Formula & Symmetry & Functional & Result & measured \\
\hline
cubic dilithium sulfide & - & DFT-PBEsol & Poisson's ratio (Voigt–Reuss–Hill average) 0.187; longitudinal sound speed in the polycrystalline material 7.202 km s⁻¹; shear sound speed (polycrystalline) 4.468 km s⁻¹; Debye temperature from elastic constants 593.8 K & - \\
Ti2Cd & I4/mmm & DFT-PBEsol & volume per atom 18 Å³/atom & volume = 18.36 Å³/atom (diffraction) \\